Calculated properties

Task: estimate the r²SCAN+D3(BJ) result for a Cl-for-Se substitution (site 2 of 2) in Ga5InSe2S4 (Cm, No. 8) (1/6 substitution).
Answer: cell length a 15.97 Å, lattice parameter b 3.675 Å, cell parameter along the c axis 11.69 Å, average of the 3 shortest interatomic distances from the doping site 2.561 Å and atomic volume change ΔΩ/Ω_0 0.178 %

Q: What does mBEEF give for the scandium antimonide(11-20) surface (P63/mmc, No. 194) (10.2-Å-thick slab)?
A: The vacuum work function is 4.41 eV.

Q: What does HSEsol+SOC give for the Ag2GeTe3(010) surface (Cc, No. 9) (13.3-Å-thick slab)?
A: The calculated direct band gap is 0.760 eV.

Task: estimate the HISS+SOC result for the InAsF6(11-20) surface (R-3, No. 148) (11.4-Å-thick slab).
Answer: conduction band minimum below the vacuum level 3.24 eV

Q: What does DFT-PBEsol give for GaAl2Li3S6 (Cm, No. 8)?
A: The G_Hill is 15.21 GPa, the E_VRH is 42.25 GPa, the Γ-point frequency of the computational cell's topmost phonon branch is 480.7 cm^-1, the energy of mixing ΔE_mix (reference states: LiAlS2 and LiGaS2, both in space group R3m) is 0.655 meV per atom, the VRH Poisson's ratio is 0.388 and the longitudinal acoustic velocity (polycrystalline average) is 5.581 km s⁻¹.

Task: estimate the DFT-PBEsol result for a neutral vacant C site (next to 6 V) in Ga2MnV3C2 (P3m1, No. 156) (32 atoms per supercell, pure elements as reference).
Answer: defect formation enthalpy ΔH_f 2.78 eV

Task: estimate the DFT-HSE06 result for Sn4MnTe5 (I4, No. 79) (remark: not the ground state).
Answer: max. atomic spin moment m_s 4.513 Bohr magnetons

Task: estimate the DFT-r2SCAN result for a (0001) film of tricopper silicide (roughly 8 Å in thickness, outermost Cu sites occupied by Pd) (remark: doubtful).
Answer: vacuum work function 4.89 eV

Task: estimate the BEEF-vdW result for the RhIr3(100) surface (I4/mmm, No. 139) (5.7-Å-thick slab).
Answer: calculated band-gap energy 0.00 eV

Q: What does DFT-r2SCAN give for a neutral vacant Sc site (site 1 of 2) in Sc3SiSe2 (C2/c, No. 15) (36 atoms per supercell)?
A: The density of electronic states g(E) within roughly 0.4 eV on either side of the Fermi level is 0.238 states/eV per atom.

Q: What does DFT-HSE06 give for a neutral vacant In site (next to 1 N) in In5NAs4 (I-4, No. 82) (30 atoms per supercell)?
A: The calculated widest band gap in the vicinity of the Fermi level is 0.224 eV and the calculated energy of the lowest unoccupied state relative to the highest occupied state is 0.000 eV.

Q: What does DFT (LDA) give for Pb substituting for Mg in MgTi2Sn (P4/mmm) (25% Pb)?
A: The density of electronic states g(E) within roughly 0.4 eV on either side of the Fermi level is 0.969 states/eV per atom.

Q: What does r²SCAN+SOC give for Sr3NaSb2H (Immm, No. 71)?
A: The calculated direct band gap is 1.279 eV.

Task: estimate the DFT-r2SCAN result for the silver thioarsenate(100) surface (Pmn21, No. 31) (3.9-Å-thick slab).
Answer: conduction band minimum below the vacuum level 3.84 eV

Q: What does DFT-HSE06 give for a Zn-for-Ga substitution in GaIn2Sb3 (C2/m, No. 12) (1/4 substitution)?
A: The substitution energy E_sub is 0.09 eV.

Q: What does r²SCAN+rVV10 give for the Cu2NiMo(110) surface (P4mm, No. 99) (3.7-Å-thick slab)?
A: The density of electronic states g(E) within roughly 0.2 eV on either side of the Fermi level is 0.611 states/eV per atom.

Q: What does SCAN+rVV10 give for the marcasite-type nickel diselenide(001) surface (Pnnm, No. 58) (9.1-Å-thick slab)?
A: The density of electronic states g(E) within roughly 0.2 eV on either side of the Fermi level is 0.709 states/eV per atom.

Q: What does DFT (LDA) give for a Zn-for-Co substitution in AlCo2Ta (Fm-3m, No. 225) (1/16 substitution)?
A: The density of electronic states g(E) within roughly 0.4 eV on either side of the Fermi level is 0.726 states/eV per atom, the spin polarisation in the vicinity of the Fermi level is -9.75 %, the total spin magnetic moment of the cell is 11.96 Bohr magnetons and the max. atomic spin moment m_s is 0.822 Bohr magnetons.

Task: estimate the DFT-HSE06 result for a (110) film of AlCo2Mn (thickness: approx. 10 Å).
Answer: calculated band-gap energy 0.00 eV

Q: What does DFT-HSE06 give for the NaK2I3(100) surface (Immm, No. 71) (4.8-Å-thick slab)?
A: The calculated band-gap energy is 4.75 eV.

Q: What does HSE12s give for the FeLa3C3(001) surface (Cmcm, No. 63) (10.9-Å-thick slab)?
A: The total magnetic moment per atom is 0.32 μ_B/atom.

Q: What does SOGGA11 give for a neutral Cu-on-Al antisite in AlCu7Y2 (P-4m2, No. 115) (40 atoms per supercell)?
A: The density of electronic states g(E) within roughly 0.4 eV on either side of the Fermi level is 0.519 states/eV per atom.

Task: estimate the DFT-PBEsol result for Mo5Ta4 (I4/mmm, No. 139).
Answer: density of electronic states g(E) within roughly 0.4 eV on either side of the Fermi level 0.670 states/eV per atom

Task: estimate the DFT-PBEsol result for a Nb-for-Ti substitution in PtCoMnTi (F-43m, No. 216) (1/8 substitution).
Answer: density of electronic states g(E) within roughly 0.4 eV on either side of the Fermi level 0.909 states/eV per atom, spin polarisation in the vicinity of the Fermi level -13.56 %, total spin magnetic moment of the cell 42.68 Bohr magnetons and max. atomic spin moment m_s 3.531 Bohr magnetons

Q: What does rVV10 give for As substituting for O (2-fold site) in CuSiO3 (Pmma) (1 in 24) (remark: not the ground state; doubtful: the moment doesn't fit the electron count, so bands are partly filled on this k-mesh)?
A: The calculated widest band gap in the vicinity of the Fermi level is 0.259 eV and the calculated energy of the lowest unoccupied state relative to the highest occupied state is 0.000 eV.
In the lab, undoped CuSiO3 (dehydrated dioptase, R-3) shows a band gap of 3.52 eV (powder, 300 K, UV-VIS reflectance).

Q: What does DFT-HSE06 give for a Cl-for-S substitution in ZnHg2STe2 (I-4m2, No. 119) (1/5 substitution) (remark: doubtful)?
A: The substitution energy E_sub is 0.14 eV.

Q: What does DFT (LDA) give for a neutral Nb-on-Ta antisite in NbTaCN (P63mc, No. 186) (32 atoms per supercell, pure elements as reference) (remark: doubtful: it includes the strain energy of another functional's geometry)?
A: The defect formation enthalpy ΔH_f is -0.01 eV.

Q: What does DFT-r2SCAN give for a neutral vacant In site (site 2 of 2) in AlInSb2 (R3m, No. 160) (32 atoms per supercell, pure elements as reference) (remark: doubtful)?
A: The defect formation enthalpy ΔH_f is 2.52 eV.

Q: What does DFT-HSE06 give for the In2RhIr(110) surface (Fm-3m, No. 225) (9.1-Å-thick slab)?
A: The calculated band-gap energy is 0.00 eV.

Task: estimate the r²SCAN+D3(BJ)-ATM result for a Hf-for-Ti substitution in Al2VTi (P4/mmm, No. 123) (1/9 substitution).
Answer: density of electronic states g(E) within roughly 0.4 eV on either side of the Fermi level 0.683 states/eV per atom

Task: estimate the PET-OMat-S (machine-learned potential) result for Hg2NCl (P63/mmc, No. 194).
Answer: volume per atom 27.9 Å^3/atom

Q: What does PET-OMat-S (machine-learned potential) give for Co2ScBSi (I4mm, No. 107)?
A: The elastic constant C44 is 109.3 GPa, the VRH Poisson's ratio is 0.253, the longitudinal acoustic velocity (polycrystalline average) is 7.495 km s⁻¹, the polycrystalline transverse sound velocity is 4.310 km s⁻¹ and the Θ_D (elastic) is 625.6 K.